Calculated properties

## CaO2 [I4/mmm], at p = 4 GPa
PBEsol results
calculated bandgap: 2.9 eV

## delafossite ScCuO2 [R-3m], +3% biaxial strain in the (11-20) plane
PET-MAD-S 1.6 (machine-learned potential) results
atomic volume: 13 Å³/atom
observed: unstrained ScCuO2 (R-3m): volume 12.75 Å³/atom (diffraction)

## Al5N3O3 [Pmm2]
SevenNet-l3i5 (machine-learned potential) results
wavenumber of the lowest-lying optical phonon at the Brillouin zone centre (negative if imaginary): 112.3 1/cm

## β-As2Te3 [R-3m], +0.8% uniaxial strain along [0001]
r2SCAN+D3(BJ) results
energy relative to the unstrained structure: 0.130 meV per atom
tension-positive uniaxial stress: 0.213 GPa

## ordered Ge1.5Si1.5N4 [R3], ε_biax = +1.5% in the (0001) plane, all other strains zero
evGW0@r2SCAN results
calculated Eg^dir: 4.778 eV

## MgCdSSe [R3m], uniaxial strain ∥ [0001]: -0.75%
HSE06 results
calculated bandgap: 2.2 eV

## TlGaSTe [P3m1]
HSE06+D3(BJ) results
DOS near EF (about ±0.2 eV): 0.047 states/eV per atom

## Zr4C2NO [P2/m]
RPA@r2SCAN results
energy per atom referenced to the Cmmm atomic arrangement: -14.33 meV per atom

## ZrHfPd2Si4 [Pm]
r2SCAN results
remark: doubtful: it relaxed to a cell whose proportions differ from the given one's by over 8%
DOS near EF (about ±0.2 eV): 0.335 states/eV per atom

## KHBr2 [I4/mcm], strained +4.5% in shear between [001] and [100]
G0W0+BSE results
refractive index at 589 nm including excitonic effects: 1.772

## ZrW2MoC4 [C2/m]
MACE-MPA-0 (machine-learned potential) results
bulk elastic modulus: 283 GPa

## Na2ScBiSe2S2 [P2/m], biaxial ε∥ = +1.5%, (001) plane
SevenNet-0+D3(BJ) (machine-learned potential) results
energy relative to the unstrained structure: 2.690 meV per atom
mean in-plane stress (negative in compression): 1.238 GPa